First-principles data

Crystal, Space group, Case, experiment, Method, Remark, Result
FeB4 (iron tetraboride), Pnnm, uniaxial strain ε = +1% along [010], -, MS2, -, density of states within about 0.2 eV of the Fermi energy 0.302 states/eV per atom
Zr4FePdP2, Pm, -, -, DFT-PBEsol, -, density of states within about 0.2 eV of the Fermi energy 0.880 states/eV per atom
Ti2NbSe3Te3, P3m1, -, -, DFT-HSE06, -, density of states within about 0.2 eV of the Fermi energy 0.358 states/eV per atom
cubic niobium carbide, -, +1.6% isotropic strain within the (110) plane, -, DFT-r2SCAN, -, density of states within about 0.2 eV of the Fermi energy 0.363 states/eV per atom; mean Fermi speed 8.177 10⁵ m/s; strain energy 11.31 meV/atom; average in-plane stress (tensile positive) 9.900 GPa
Mn2Cu3, I4/mmm, at the lattice parameters of Mn2Au3, -, DFT-r2SCAN, -, density of states within about 0.2 eV of the Fermi energy 0.461 states/eV per atom; DOS spin polarization near E_F -27.08 %; maximum atom-resolved spin moment 4.220 Bohr magnetons
InHfTi2N4, P2/m, +6.75% shear strain between [001] and [010], -, OFR2, -, density of states within about 0.2 eV of the Fermi energy 0.482 states/eV per atom
B2 CoFe, -, uniaxial strain ε = +1.6% along [001], "unstrained Fe0.5Co0.5 (B2, Pm-3m): ordered moment 3 μB (for Fe, ordered alloy, approximate value, polarised neutron diffraction)", DFT-HSE06, -, density of states within about 0.2 eV of the Fermi energy 0.160 states/eV per atom; DOS spin polarization near E_F 45.11 %; maximum atom-resolved spin moment 3.292 Bohr magnetons
Sn4C5, C2/m, on the lattice of Sn4N5, -, DFT-PBEsol, -, density of states within about 0.2 eV of the Fermi energy 0.539 states/eV per atom
TaNb4MoC3, Cm, -, -, mBEEF, -, density of states within about 0.2 eV of the Fermi energy 0.382 states/eV per atom
body-centered tetragonal indium, -, -, -, HSE12s, -, density of states within about 0.2 eV of the Fermi energy 0.419 states/eV per atom; mean Fermi speed 16.48 10⁵ m/s
TaTi6, I4/mmm, -, -, DFT (LDA), -, density of states within about 0.2 eV of the Fermi energy 2.107 states/eV per atom
NdIrSb, I4_1md, -, -, DFT-PBEsol, -, density of states within about 0.2 eV of the Fermi energy 2.066 states/eV per atom; DOS spin polarization near E_F 78.18 %; maximum atom-resolved spin moment 2.995 Bohr magnetons
Np2Rh2Sn, P4/mbm, -, -, DFT-r2SCAN, -, density of states within about 0.2 eV of the Fermi energy 0.899 states/eV per atom; DOS spin polarization near E_F 46.24 %; maximum atom-resolved spin moment 3.569 Bohr magnetons
TiFe2AlO6, P4/mmm, -, -, DFT-PBEsol, doubtful, density of states within about 0.2 eV of the Fermi energy 0.771 states/eV per atom; DOS spin polarization near E_F -55.70 %; maximum atom-resolved spin moment 2.132 Bohr magnetons
Pd3SnSSe4, P3m1, -, -, DFT-HSE06, -, density of states within about 0.2 eV of the Fermi energy 0.273 states/eV per atom
LiO2, Pnnm, -, -, DFT-HSE06, -, density of states within about 0.2 eV of the Fermi energy 0.121 states/eV per atom
FeW3, Fm-3m, -, -, AM05, -, density of states within about 0.2 eV of the Fermi energy 0.630 states/eV per atom; mean Fermi speed 3.091 10⁵ m/s; DOS spin polarization near E_F 21.59 %; maximum atom-resolved spin moment 1.956 Bohr magnetons
Ag2InBi3, Amm2, +1% isotropic strain within the (001) plane, -, MGGAC, -, density of states within about 0.2 eV of the Fermi energy 0.403 states/eV per atom
Mg6SnAl, P4/mmm, "(100) in-plane biaxial strain of +1.5%, no out-of-plane cell relaxation", -, MVS, -, density of states within about 0.2 eV of the Fermi energy 0.345 states/eV per atom
HfWMn4, F-43m, -, -, DFT (LDA), -, density of states within about 0.2 eV of the Fermi energy 1.635 states/eV per atom
Ta2NbRu3, P4/mmm, -, -, DFT-r2SCAN, -, density of states within about 0.2 eV of the Fermi energy 0.628 states/eV per atom
Co6RuNi, Pmm2, -, -, LDA (VWN), -, density of states within about 0.2 eV of the Fermi energy 1.192 states/eV per atom; DOS spin polarization near E_F -20.05 %; maximum atom-resolved spin moment 1.657 Bohr magnetons
UFe4C4, I4/m, -, -, DFT (LDA), -, density of states within about 0.2 eV of the Fermi energy 1.157 states/eV per atom; DOS spin polarization near E_F 15.86 %; maximum atom-resolved spin moment 0.665 Bohr magnetons
MnCoGe, P-62m, -, "MnCoGe (hexagonal Ni2In-type, P63/mmc): ordered moment 2.4 μB (for Mn, NMR)", PBEsol+SOC, -, density of states within about 0.2 eV of the Fermi energy 0.602 states/eV per atom; maximum atom-resolved spin moment 3.098 Bohr magnetons; maximum absolute site-resolved orbital moment m_orb 0.037 Bohr magnetons